DFT results

compound, space group, system, observed, theory, remark, result
Cd2Hg2STe3, "P3m1, No. 156", -, -, r2SCAN+SOC, -, cell volume per atom 32.7 A^3/atom
ZrNb3O6, "R-3, No. 148", -, -, r2SCAN, doubtful, effective mass of electrons 2.47 mₑ
Nb2CuC, "R-3m, No. 166", -, -, PBEsol, -, wavenumber of the lowest-lying optical phonon at the Brillouin zone centre (negative if imaginary) 108.5 cm^-1
BaLa2Zn2, Cmmm, -, -, r2SCAN, -, wavenumber of the lowest-lying optical phonon at the Brillouin zone centre (negative if imaginary) 16.35 cm^-1
Na2Cu2ZrTe4, C2/m, -, -, PBEsol, -, wavenumber of the lowest-lying optical phonon at the Brillouin zone centre (negative if imaginary) 28.44 cm^-1
Au3In, "P63/mmc, No. 194", -, -, r2SCAN, -, theoretical band-gap energy 0.00 eV
CaMg2Sb2, "P-3m1, No. 164", +1% [11-20] uniaxial strain, -, BLYP, -, theoretical band-gap energy 1.07 eV
Eu3MgSe2Te2, "R3m, No. 160", -, -, PBEsol+U, -, largest single-site spin moment (m_max) 6.739 Bohr magnetons
AgAlSe2, P-4m2, -0.75% biaxial strain in the (001) plane, -, r2SCAN+SOC, -, elastic strain energy 0.595 meV/atom; mean biaxial stress (tension positive) -0.509 GPa
ZrPtSi2, "R-3m, No. 166", -, -, HSE06, -, cell volume per atom 16.3 A^3/atom
CsLiTeCl6, "P312, No. 149", -, -, HSE06, -, theoretical band-gap energy 3.92 eV
Nb2WVC4, "Cm, No. 8", -, -, HSE06, -, DOS near E_F (about ±0.2 eV) 0.345 states/eV per atom
NbAu2, P6/mmm, -, -, r2SCAN, -, ΔE_f -0.17 eV atom⁻¹
InSiTe3, "P-31m, No. 162", -1.6% [1-100] uniaxial strain, -, HSE06+D3, -, wavenumber of the lowest-lying optical phonon at the Brillouin zone centre (negative if imaginary) 34.28 cm^-1
Sr2CuO4, "I4/mmm, No. 139", -, -, PBEsol+D3(BJ), -, ΔE_f -1.99 eV atom⁻¹
1T-manganese diselenide, -, -, "MnSe2 (P-3m1): saturation moment per atom 1.3 μB (monolayer, film, approximate, MBE-grown on GaSe-seeded GaAs)", LAK, -, magnetic moment per atom 1.01 μB/atom
InGaAlP3, "P3m1, No. 156", ε_biax = +0.5% in the (0001) plane, -, r2SCAN, -, elastic strain energy 0.615 meV/atom; mean biaxial stress (tension positive) 0.874 GPa
AgBiSnS4, "Imma, No. 74", -, -, r2SCAN, -, directional harmonic mean hole mass ⟨1/m_h*⟩⁻¹ 1.052 mₑ
Cu2CdSiSeTe3, "Cm, No. 8", -1% [100] uniaxial strain, -, HISS, -, cell volume per atom 26.4 A^3/atom
1T-titanium disulphide, -, +1% [11-20] uniaxial strain, "unstrained TiS2 (1T, P-3m1): a = 3.4, c = 5.7 Å; unstrained TiS2 (hexagonal, P-3m1): density 3.22 g/cm³", r2SCAN+D3(BJ), -, a-axis lattice constant 3.407 Å; c 5.687 Å; ρ 3.234 g/cm3; mean nearest-neighbour (NN) spacing 2.412 Å; minimum first-shell distance around Ti 2.412 Å; maximum first-shell Ti–neighbour separation r_max 2.422 Å
CdZn2Se2Te, "Cmc21, No. 36", -, -, PBEsol, without LO-TO splitting, highest optical phonon frequency at Γ 215 cm^-1
Al3GaGeSb2Te, "Cm, No. 8", -, -, MACE-MPA-0 (machine-learned potential), -, isotropic aggregate V_S 2.349 km s⁻¹; elastic Debye temperature θ_D 255.4 K
Mg3ZnO4, "Imm2, No. 44", at p = 8 GPa, -, r2SCAN, -, maximum first-shell Zn–neighbour separation r_max 2.124 Å; change in cell volume -4.837 %
Ti2VZn, "Cmmm, No. 65", -, -, r2SCAN, -, DOS near E_F (about ±0.4 eV) 1.313 states/eV per atom
Lu2TaNbO8, "I-4, No. 82", -, -, N12, -, effective mass of electrons 3.17 mₑ
Ba2InPO6, "Fm-3m, No. 225", -, -, HSE06, -, effective mass of electrons 0.24 mₑ
Cu2CrS4, P-42m, +1% biaxial strain in the (001) plane, -, r2SCAN+rVV10, -, a-axis lattice constant 5.259 Å; c 5.097 Å; ρ 3.620 g/cm3; mean nearest-neighbour (NN) spacing 2.163 Å; minimum first-shell distance around Cr 2.126 Å; maximum first-shell Cr–neighbour separation r_max 2.126 Å
Ga3Al2Bi5, "I-4m2, No. 119", -, -, r2SCAN, -, cell volume per atom 32.2 A^3/atom
CsMg4P2As, "P4/mmm, No. 123", -, -, PBEsol, -, C13 11.10 GPa; C33 42.42 GPa; C44 9.95 GPa; isotropic Poisson ratio (VRH) 0.235; isotropic aggregate V_P 4.308 km s⁻¹; isotropic aggregate V_S 2.534 km s⁻¹
Cd3Hg2Zn3S8, "P3m1, No. 156", at p = 3 GPa, -, LDA, -, cell volume per atom 21.6 A^3/atom
galena (lead monosulfide), -, +3% shear deformation between [110] and [001], "unstrained PbS (Fm-3m): highest zone-centre phonon 65.04 cm⁻¹ (300 K, zone-centre TO phonon)", r2SCAN+rVV10, without LO-TO splitting, highest optical phonon frequency at Γ 71 cm^-1
Ba2P, I4/mmm, -, -, r2SCAN, -, cell volume per atom 35.9 A^3/atom